Computed values

| Compound | Space group | System | Method | Remark | Result | experiment |
|---|---|---|---|---|---|---|
| C<sub>8</sub>Cr<sub>3</sub>Hf<sub>2</sub>Ta<sub>3</sub> | P2/m, #10 | - | HSE06 | doubtful: it includes the strain energy of another functional's geometry | ΔH<sub>f</sub> -0.44 eV/atom | - |
| AgGa<sub>2</sub>Ta | P4/mmm, #123 | using the TaCuGa<sub>2</sub> cell parameters | HSE06 | - | computed E<sub>g</sub> 0.00 eV | - |
| silver indium diselenide | P4<sub>2</sub>/m, #84 | - | PET-MAD-S 1.6 (machine-learned potential) | - | atomic volume 33.4 Å^3/atom | AgInSe2 (I-42d): volume = 27.00 Å³/atom (diffraction) |
| FrNaRbSb | P-3m1, #164 | - | LAK | doubtful: it includes the strain energy of another functional's geometry | ΔH<sub>f</sub> -0.47 eV/atom | - |
| Br<sub>3</sub>ClCs<sub>2</sub>Ge | Immm, #71 | -3% equibiaxial strain in (001), other strain components zero | SCAN+rVV10 | - | electron effective mass 0.13 m_e | - |
| Co | P4132 | -2.4% biaxial strain in the (001) plane | MACE-MPA-0 (machine-learned potential) | - | total energy per atom referenced to zero strain 13.42 meV/atom; half-trace of the in-plane stress tensor (compression negative) -8.330 GPa | - |
| Cl<sub>6</sub>Mo | P-31m, #162 | P = 2 GPa | rev-vdW-DF2 | - | computed min. direct gap 0.764 eV | - |
| As<sub>3</sub>Ir<sub>2</sub>N | P2<sub>1</sub>, #4 | using the Ir<sub>2</sub>P<sub>3</sub>N cell parameters | HSE06 | - | computed min. direct gap 1.239 eV | - |